Computed values

compound; space group; system; functional; remark; result; lab value
trigonal AlCoCu2O4; P-3m1; -; MS-PBEl; -; electron band mass 1.38 m_0; -
B2 TiAu; Pm-3m; at 2.5 GPa; LDA; doubtful; V/N 16 A^3/atom; TiAu (Pm-3m) at ambient pressure: volume 17.23 Å³/atom (diffraction)
bromellite (BeO); -; [1-100] axis strained uniaxially by -3.6%; r2SCAN+rVV10; -; computed energy band gap 8.6 eV; unstrained BeO (wurtzite, P63mc): band gap 10.5 eV (approximate value)
tetragonal Pd5Mn3; P4/mmm; nonmagnetic calculation; r2SCAN; -; "density of states within about 0.4 eV of the Fermi energy 1.551 states/eV per atom; total energy relative to the ferromagnetically initialized calculation 2124 meV per Mn atom"; -
monoclinic Ni3Pt5Co2; C2/m; (001) biaxial strain, ε = -0.8%; r2SCAN-L; -; net spin moment 0.8 μ_B/atom; -
L12 Fe3Ga; Pm-3m; -; PBEsol+SOC; -; "density of states within about 0.2 eV of the Fermi energy 0.564 states/eV per atom; highest spin magnetic moment among all atomic sites 2.305 μB; maximum absolute m_orb over all atomic sites 0.059 μB"; Fe3Ga (Fm-3m): ordered moment 2.5 μB (for Fe)
orthorhombic Ir7Nb5; Pmm2; pressurized to 4 GPa; SevenNet-l3i5 (machine-learned potential); -; V/N 16 A^3/atom; -
rhombohedral Co3Ti4; R-3; -; PET-OMat-S (machine-learned potential); -; bulk modulus B 144 GPa; -